First-principles data

At the N12-SX level, triclinic ZrTiSi4 [P-1, #2] (+3% shear strain between [100] and [010]) shows a calculated band gap of 0.0 eV.
At the HSE06 level, CrB-type ScSi [Cmcm] (+3% biaxial strain in the (100) plane) shows a calculated band gap of 0.0 eV. In experiments on unstrained ScSi (Cmcm), the band gap is 0 eV (metallic, no gap).
According to HSE06, rhombohedral cadmium cyanamide [R-3m, #166] (+3.6% shear strain between [11-20] and [0001]) has a calculated band gap of 3.6 eV.
At the r²SCAN level, rhombohedral Co4RhVS8 [R3m, #160] shows a calculated band gap of 0.0 eV.
At the HSE06 level, orthorhombic Zr2TiCo3Cu6 [Cmcm, #63] shows a calculated band gap of 0.0 eV.
According to LC-ωPBE, hexagonal tungsten disulfide [P-6m2, #187] has a calculated band gap of 5.9 eV. When WS2 (P-6m2) is measured, the band gap is 2.38 eV (film, 1 layer, 300 K, scanning tunnelling spectroscopy).
At the GGA-PBEsol level, SrScS2 [Imma] (P-1 order) shows a calculated band gap of 0.0 eV.
At the PBE0 level, monoclinic CrGeF4 [C2/c, #15] (remark: not the ground state) shows a calculated band gap of 3.8 eV.
At the TM level, tetragonal FeCo3Pt2Ni2 [P-4m2, #115] (at 4 GPa) shows a calculated band gap of 0.0 eV.
According to HSEsol, beta-lead(II) oxide has a calculated band gap of 3.0 eV. When PbO (Pbcm) is measured, the band gap is 2.67 eV (orthorhombic, 300 K, indirect).
At the r²SCAN level, tetragonal Hf2FeIr2NiAl2 [P-4m2, #115] shows a calculated band gap of 0.0 eV.
According to DD-RSH-CAM, cubic Ca2ScAsO6 [Fm-3m, #225] has a calculated band gap of 7.3 eV.
At the r2SCAN-L level, orthorhombic In2Al2NAs3 [Amm2, #38] (+2.25% shear strain between [100] and [001]) shows a calculated band gap of 0.0 eV.
According to HSEsol, NiCuAl [Imma] has a calculated band gap of 0.0 eV.
According to LDA, NiRhPdGa [F-43m] has a calculated band gap of 0.0 eV.
According to HSE06, rhombohedral ScSiO [R-3m, #166] has a calculated band gap of 0.8 eV.
At the PBEsol+DMFT level, monoclinic Mg2ZrMoN4 [P2/m, #10] shows a calculated band gap of 0.0 eV.
According to HSE06@PBE, rhombohedral MgPbSSe [R3m, #160] (-2.4% uniaxial strain along [0001]) has a calculated band gap of 1.3 eV.
According to rev-vdW-DF2, trigonal Ga7AlSe5S3 [P3m1, #156] (+1.5% biaxial strain in the (0001) plane) has a calculated band gap of 0.7 eV.
According to HSE06, hexagonal PtNi7 [P-6m2, #187] (remark: doubtful: the cell isn't fully relaxed) has a calculated band gap of 0.0 eV.
At the v2-sregTM level, TaNbV2Se6 [R3] shows a calculated band gap of 0.0 eV.
According to HSE06, orthorhombic In3Al2AsSb4 [Imm2, #44] has a calculated band gap of 0.8 eV.
At the HSE06 level, trigonal Ba2AlGaSn2H2 [P3m1, #156] shows a calculated band gap of 1.0 eV.
At the HSE06 level, tetragonal NbCo4Ti5 [P4/mmm, #123] (at 9 GPa) shows a calculated band gap of 0.0 eV.